We ran r²SCAN on YCuSb2 (P4/nmm) (remark: without LO-TO splitting) and found that its highest phonon wavenumber at q = 0 (without LO–TO splitting) is 174 1/cm.
When rhombohedral magnesium gallate (R3m, #160) is calculated with r²SCAN (remark: without LO-TO splitting), the highest phonon wavenumber at q = 0 (without LO–TO splitting) is 721 1/cm. Experimentally, MgGa2O4 (alloy, Fd-3m) has a highest zone-centre phonon of 744 cm⁻¹ (Raman).
We ran r²SCAN on monoclinic CaSnP2O8 (C2/m, #12) (remark: without LO-TO splitting) and found that its highest phonon wavenumber at q = 0 (without LO–TO splitting) is 1219 1/cm.
We ran r²SCAN on tetragonal ordered BeGe0.5Si0.5As2 (I-4, #82) (remark: without LO-TO splitting) and found that its highest phonon wavenumber at q = 0 (without LO–TO splitting) is 550 1/cm.
When CaTaSbO6 (P-31c) is calculated with r²SCAN (remark: without LO-TO splitting), the highest phonon wavenumber at q = 0 (without LO–TO splitting) is 734 1/cm.
When CsBF4 (Pnma) is calculated with r²SCAN (remark: without LO-TO splitting), the highest phonon wavenumber at q = 0 (without LO–TO splitting) is 1150 1/cm.
When trigonal Tm2O2CN2 (P-3m1, #164) is calculated with r²SCAN (remark: without LO-TO splitting), the highest phonon wavenumber at q = 0 (without LO–TO splitting) is 2145 1/cm.
We ran r²SCAN on Be2SnSiAs4 (I-4) (remark: without LO-TO splitting) and found that its highest phonon wavenumber at q = 0 (without LO–TO splitting) is 546 1/cm.
When rhombohedral strontium zirconate (R-3c, #167) is calculated with r²SCAN (remark: has imaginary modes; without LO-TO splitting), the highest phonon wavenumber at q = 0 (without LO–TO splitting) is 801 1/cm.
When BiCu3O2(SeO3)2I (Pmmn) is calculated with r2SCAN+rVV10 (remark: without LO-TO splitting), the highest phonon wavenumber at q = 0 (without LO–TO splitting) is 826 1/cm.
When GaSnF5 (C2/c) is calculated with r²SCAN (remark: has imaginary modes; without LO-TO splitting), the highest phonon wavenumber at q = 0 (without LO–TO splitting) is 582 1/cm.
We ran r2SCAN+rVV10 on CsRb4K3I8 (R-3m) (remark: without LO-TO splitting) and found that its highest phonon wavenumber at q = 0 (without LO–TO splitting) is 114 1/cm.
When orthorhombic RbH3Se2O6 (P2_12_12_1, #19) is calculated with r²SCAN (remark: has imaginary modes; without LO-TO splitting), the highest phonon wavenumber at q = 0 (without LO–TO splitting) is 2991 1/cm.
When LiLa(CO3)2 (C2/c) is calculated with r²SCAN (remark: without LO-TO splitting), the highest phonon wavenumber at q = 0 (without LO–TO splitting) is 1517 1/cm.
We ran r²SCAN on rhombohedral Sc6MoO12 (scandium molybdenum oxide) (R-3, #148) (remark: without LO-TO splitting) and found that its highest phonon wavenumber at q = 0 (without LO–TO splitting) is 804 1/cm.
When Ra2PbO4 (I4/mmm) is calculated with r²SCAN (remark: without LO-TO splitting), the highest phonon wavenumber at q = 0 (without LO–TO splitting) is 515 1/cm.
When hexagonal zirconium thallium carbide (P6_3/mmc, #194) is calculated with r²SCAN (remark: without LO-TO splitting), the highest phonon wavenumber at q = 0 (without LO–TO splitting) is 564 1/cm.
When triclinic Y3AuO6 (yttrium gold oxide) (P-1, #2) is calculated with r²SCAN (remark: without LO-TO splitting), the highest phonon wavenumber at q = 0 (without LO–TO splitting) is 647 1/cm.
When α-europium(II) metaborate is calculated with r²SCAN (remark: without LO-TO splitting), the highest phonon wavenumber at q = 0 (without LO–TO splitting) is 1575 1/cm.
When orthorhombic CuMg14CoO16 (copper magnesium cobalt oxide) (Pmmm, #47) is calculated with r2SCAN+U (remark: has imaginary modes; without LO-TO splitting), the highest phonon wavenumber at q = 0 (without LO–TO splitting) is 625 1/cm.
When defect chalcopyrite zinc gallium telluride (I-4, #82) is calculated with r2SCAN+rVV10 (remark: without LO-TO splitting), the highest phonon wavenumber at q = 0 (without LO–TO splitting) is 217 1/cm.
We ran r²SCAN on triclinic SrGaS3 (strontium gallium sulfide) (P-1, #2) (remark: without LO-TO splitting) and found that its highest phonon wavenumber at q = 0 (without LO–TO splitting) is 436 1/cm.
We ran r2SCAN+U on orthorhombic Na2TiCl4 (sodium titanium chloride) (Pbam, #55) (remark: without LO-TO splitting) and found that its highest phonon wavenumber at q = 0 (without LO–TO splitting) is 289 1/cm.
When MgZnSe2 (R3m) is calculated with r2SCAN+rVV10 (remark: without LO-TO splitting), the highest phonon wavenumber at q = 0 (without LO–TO splitting) is 301 1/cm.